Within AM05, alpha-ZrSi (space group Pnma) is found to have a calculated band gap of 0.00 eV. Experiment gives it a band gap of 0 eV (B27, metallic, no gap). MgTiS$_3$ (space group Cm) was studied in r²SCAN+rVV10 (remark: doubtful: the gap is so narrow that the bands may be inverted), where its m$_h$* (harmonic average over directions) equals 1.068 mₑ. Within PET-MAD-S 1.6 (machine-learned potential), AgCu$_2$Sn (space group Amm2) (+1.5% biaxial strain in the (100) plane) is found to have a strain energy per atom of 2.531 meV atom⁻¹ and an average in-plane stress (tensile positive) of 1.711 GPa. α-quartz SiO2 (space group P3121) was studied in PBEsol, where its cell volume per atom equals 12.9 A^3/atom. Experiment gives it a volume of 12.57 Å³/atom (diffraction).